Simulation summary

| Crystal | Space group | System | Method | Mean atomic volume [Å³/atom] | experiment |
|---|---|---|---|---|---|
| ordered Sn₀.₂₅Ge₀.₇₅Se | C2/m | - | AM05 | 22.8 | - |
| InGa₂As₃ | P3m1 | - | DFT (PBEsol) | 24.5 | - |
| Nb₂Mo₂CN₃ | P2/m | [010] axis strained uniaxially by +1% | DFT (PBE) | 10.5 | - |
| Li₂HgI₄ | I4̄ | - | DFT (PBE) | 38.7 | - |
| VSnS₂Se₂ | P3m1 | biaxially strained by -0.8% in the (0001) plane | DFT-LDA | 20.4 | - |
| BaPbGe₂O₆ | P4/mmm | - | DFT (PBEsol) | 11.7 | - |
| Si2GeC | P-4m2 | -1.6% uniaxial strain along [110] | GFN1-xTB (tight binding) | 16.2 | - |
| fluorite-type Al₂Cu | - | under an applied pressure of 20 GPa | PET-OMat-S (machine-learned potential) | 13.8 | Al2Cu (I4/mcm) at ambient pressure: volume = 14.96 Å³/atom (diffraction) |
| ordered Mg₀.₅Zn₀.₅O | Pmc2₁ | - | rigid-ion Morse (force field) | 11.8 | - |
| rock-salt hafnium mononitride | - | biaxially strained by +2.4% in the (001) plane | optB88-vdW | 12.0 | unstrained HfN (Fm-3m): volume = 11.53 Å³/atom (diffraction) |
| Nb2S5 | Pmmn | - | AM05 | 27.7 | - |
| SrZn₂N₂ | P2/m | [100] axis strained uniaxially by +0.8% | rev-vdW-DF2 | 15.1 | - |
| LiFeC₂O₆ | R32 | [0001] axis strained uniaxially by +0.75% | PET-OMat-S (machine-learned potential) | 10.1 | - |
| AgTaP2 | R-3m | - | DFT (PBEsol) | 16.5 | - |
| ordered MoSSe₀.₂₅Te₀.₇₅ | Cm | - | PBE+D3(BJ) | 20.1 | - |
| ordered Sn₀.₃₇₅Ge₀.₃₇₅Si₀.₂₅ | P3m1 | biaxially strained by +1% in the (112̄0) plane | GFN1-xTB (tight binding) | 26.9 | - |
| Hf₆CN₅ | C2/m | [100] axis strained uniaxially by +0.8% | PET-OMAD-S (machine-learned potential) | 11.6 | - |
| BeLa₃PS₄ | P4̄3m | biaxially strained by -1% in the (001) plane | DFT (PBEsol) | 24.7 | - |
| wurtzite gallium(III) nitride | - | biaxially strained by +1% in the (0001) plane | AM05 | 11.7 | unstrained GaN (P63mc): volume = 11.52 Å³/atom (diffraction) |
| CSi₂ | P3̄m1 | - | DFT (PBEsol) | 12.7 | - |
| Ta₃As₅ | Pmmm | under an applied pressure of 8 GPa | PET-MAD-S 1.6 (machine-learned potential) | 16.2 | - |
| cubic BaSnO3 | Pm-3m | - | PET-MAD-S 1.6 (machine-learned potential) | 14.1 | volume = 13.87 Å³/atom (diffraction) |
| GeIn | Pm3̄m | - | DFT (PBE) | 23.2 | - |
| YTaO4 | P-4m2 | - | DFT (r2SCAN) | 11.4 | YTaO4 (P2/c): volume = 12.25 Å³/atom (diffraction) |